DFT results

Formula  Symmetry  Case  experimental value  Functional  Remark  Result
gold chromium oxide (Au₃Cr₇O₁₂)  P6₃/mcm  -  -  HSE06  -  bandgap calculated with spin–orbit coupling (SOC) 2.30 eV; ρ 7.80 g/cm3; energy relative to competing phases 55 meV/atom
barium strontium titanium oxide (BaSrTi₂O₆)  P4/mmm  -  -  G0W0@r²SCAN, before the exciton  -  computed G0W0 band gap without excitonic effects 3.46 eV
cesium potassium oxide (CsK₃O)  P3̄m1  -  -  r²SCAN  -  ρ 1.83 g/cm3; energy relative to competing phases 53 meV/atom; cohesive energy E_c 1.87 eV atom⁻¹; D(E_F) 0.57 per eV per atom
anatase-type ZrO₂  I4₁/amd  -  ZrO2 (phase not stated): bulk modulus 212 GPa  r²SCAN  -  bulk modulus 185 GPa
tantalum niobium nitride (TaNb₂N₄)  P4/mmm  wavelength: 633, thickness: 10  -  PBEsol, for the best-conducting or the mean polarisation  above a zero of ε1 at 1.64 eV that is too damped to count  lowest plasmon excitation energy (polarization-averaged or polarized along the best-conducting direction) 14.42 eV
aluminum boride (AlB)  R3̄m  -  -  r²SCAN  -  ρ 2.98 g/cm3; cohesive energy E_c 4.88 eV atom⁻¹; D(E_F) 0.183 per eV per atom
Y₁₀AuP₅S₄  P4/mmm  -  -  r²SCAN  -  intermediate-to-maximum principal plasma frequency ratio 1; flat-surface solar absorptance 54 %; visible light transmission (VLT) at 10 nm film thickness 63 %; −Re(ε)/Im(ε) at a wavelength of 633 nm 0.00; 633 nm reflectivity 20 %; absolute reflectance anisotropy between polarizations at 633 nm 6 points
2H-SiC  -  temperature: 300  SiC (6H, P63mc): thermal conductivity 5 W/(cm K), or 500 W/(m K)  Boltzmann equation in r²SCAN  -  average lattice thermal conductivity at 300 K from the Boltzmann transport equation with r2SCAN 477.29 W m-1 K-1; κ_lat along the lowest-conductivity axis (T = 300 K, r²SCAN) 428.9 W m-1 K-1; lattice thermal conductivity anisotropy ratio κ_max/κ_min at 300 K (BTE, r2SCAN) 1.17; mean phonon Γ/ω at 300 K (r2SCAN BTE) 0.13 %; ratio of coherence conductivity κ_c to total lattice thermal conductivity κ_L at 300 K (BTE with the r2SCAN functional) 0.01 %
calcium copper tin nitride (Ca₆CuSn₂N)  Fm3̄m  -  -  r²SCAN  -  bulk modulus 43 GPa
Pt2Ga3Ge  Pnma  -  -  r²SCAN  -  intermediate-to-maximum principal plasma frequency ratio 0.95; flat-surface solar absorptance 28 %; visible light transmission (VLT) at 10 nm film thickness 38 %; −Re(ε)/Im(ε) at a wavelength of 800 nm 1.53; 800 nm reflectivity 81 %; absolute reflectance anisotropy between polarizations at 800 nm 1 points
YAu2O4  I41/a  -  -  PBEsol  -  V/N 13 A^3/atom
hafnium silicide (HfSi₂)  Fddd  -  HfSi2 (C49, Cmcm): density 8030 kg/m³  PBEsol  -  ρ 8.26 g/cm3; energy relative to competing phases 46 meV/atom; D(E_F) 0.31 per eV per atom
Ge₂Si  Cmcm  -  -  HSE06  -  computed direct gap E_g^dir 0.76 eV
cobalt titanium telluride (CoTiTe)  F4̄3m  -  -  LDA  -  magnetic moment 0.0 μB/atom
C54-TiSi₂  -  -  -  G0W0@r²SCAN  -  G0W0 electron lifetime at 2 eV 11.0 fs; electron λ_inel (2 eV, G₀W₀) 4.1 nm; electron λ_inel (5 eV, G₀W₀) 1.0 nm; G0W0 hole lifetime at 2 eV 7.7 fs; hole λ_inel (2 eV, G₀W₀) 3.9 nm
lead lanthanum indium telluride (PbLaInTe₃)  Imm2  -  -  HSE06  -  computed direct gap E_g^dir 0.94 eV
copper indium tin sulfide (Cu₂In₂SnS₅)  P1  -  -  r²SCAN+rVV10  -  enthalpy of formation -0.6 eV atom⁻¹
niobium molybdenum oxide (NbMoO₄)  P4̄2₁m  -  -  r²SCAN+U  -  computed Kane parameter E_p for the transition across the lowest direct bandgap 0.03 eV; computed absorption onset relative to the band gap 0.06 eV; birefringence Δn at 589 nm 0.453; refractive index n (λ = 589 nm) 2.96
samarium molybdenum oxide (Sm₆MoO₁₂)  R3̄  -  -  r²SCAN  -  ρ 7.16 g/cm3; energy relative to competing phases 4 meV/atom
Sb₂S₃  Pnma  -  volume 24.25 Å³/atom (173 K, diffraction)  HSE06+D3  -  V/N 23 A^3/atom
gallium aluminum carbide (GaAl₂C)  P3̄m1  -  -  r²SCAN  -  V/N 14 A^3/atom
NiRhO3  R-3  -  -  r²SCAN+U  -  bulk modulus 199 GPa
ordered Ge₀.₇₅Si₀.₂₅O₂  Cmmm  -  -  HSE06  -  computed direct gap E_g^dir 4.52 eV; ρ 5.83 g/cm3; energy relative to competing phases 60 meV/atom
NaYZn2Te4  P-3m1  -  -  r²SCAN+rVV10  -  G 19 GPa; E 50 GPa
Sn₂GeO₆  P4₂/mnm  -  -  HSE06  -  computed band gap 2.9 eV
lutetium bismuth oxide (LuBiO₃)  R3̄  carriers: electrons  -  full matrix elements in PBEsol, on HSE06's bands  -  mobility of electrons from a full-matrix-element calculation 27 cm² V⁻¹ s⁻¹
Al4As2S3  Cc  -  -  an optimally tuned hybrid with spin-orbit coupling  -  computed band gap 3.4 eV
Cu₄Be₁₀AuGa₅S₂₀  I4̄  -  -  r²SCAN  -  V/N 17 A^3/atom
scandium aluminum selenide (ScAlSe₃)  R3m  -  -  TASK  -  computed E_g,dir^TASK − E_g,fund^TASK 0.58 eV
Cu-Al compound Cu₃Al  P6₃/mmc  (0001) slab  -  r²SCAN  -  surface energy σ 1.5 J m-2
Y-Rh-Au compound Y₅RhAu₉  I4mm  -  -  r²SCAN  -  enthalpy of formation -0.9 eV atom⁻¹
tin tantalum oxide (Sn₃Ta₄O₁₃)  R3m  (101̄1) slab  -  r²SCAN  -  surface energy σ 0.9 J m-2